Calculated properties

Pb2SnTiO6 (lead tin titanium oxide) in Pmm2, biaxial ε∥ = +1.6%, (001) plane by GGA-PBE (remark: doubtful) -> hole eff. mass (directional harmonic avg.) 0.676 mₑ
ordered In0.5Al0.5P in P3m1, biaxial ε∥ = -0.5%, (0001) plane by GGA-PBE -> mean atomic volume 23.4 A^3/atom
HfSnSe2Te2, sheet by GGA-PBEsol -> lattice parameter a 3.809 Å, lattice constant b 6.910 Å, nearest-neighbor distance averaged over all atoms 2.726 Å, separation of the outermost nuclei along the surface normal 3.401 Å, shortest Te–neighbor distance in the first coordination shell 2.905 Å, maximum first-shell Te–neighbour separation r_max 2.949 Å
Ti2O3 (titanium oxide) in R-3c, keeping the Fe2O3 lattice by GGA-PBEsol -> nearest-neighbor distance averaged over all atoms 1.863 Å, mean distance between the titanium site and the 6 closest atoms 1.908 Å
ZnO (zinc oxide) in P6_3/mmc by HSE06@PBE -> theoretical bandgap energy 2.36 eV [lab value: ZnO (P63mc): band gap 3.24 eV (powder, diffuse reflectance)]
ZrBr2 (zirconium bromide) in Fm-3m by r²SCAN -> mean density of states in a window of roughly ±0.2 eV centred on EF 2.220 states/eV per atom, average band velocity magnitude at EF 1.385 10⁵ m/s
InTe (indium telluride) in P6_3/mmc, biaxial ε∥ = -2.4%, (0001) plane by PBE+D3 (remark: without LO-TO splitting) -> highest optical phonon frequency at Γ 214 cm^-1
TiNi2Au in Fm-3m by GGA-PBEsol -> lattice parameter a 5.938 Å, density 11.49 g/cc, nearest-neighbor distance averaged over all atoms 2.571 Å